Simulation summary

| compound | symmetry | system | method | mean atomic volume [Å3/atom] | experiment |
|---|---|---|---|---|---|
| HgSiBi₂ | P3m1 | at 1.5 GPa | DFT-PBEsol | 32.7 | - |
| akimotoite (MgSiO₃) | R3̄ | - | DFT-PBE | 9.0 | volume = 8.75 Å³/atom (diffraction) |
| Si | Pm-3m | - | DFT-PBE | 16.2 | Si (Fd-3m): volume = 20.02 Å³/atom (300 K, diffraction) |
| Zn₃HgSe₄ | Pm | - | DFT-PBEsol | 23.9 | - |
| Pb₂TiTaO₆ | Fm3̄m | at 4 GPa | LAK | 12.9 | - |
| rock-salt ScS | Fm-3m | -1.5% biaxial strain in the (110) plane | BLYP | 18.4 | unstrained ScS (Fm-3m): volume = 17.23 Å³/atom (diffraction) |
| Mg4SSeTe2 | P4/mmm | - | SevenNet-l3i5 (machine-learned potential) | 23.2 | - |
| Ba₃ZrTi₂O₉ | Cmm2 | under biaxial strain of +1.6% in the (100) plane | PET-MAD-S 1.6 (machine-learned potential) | 14.0 | - |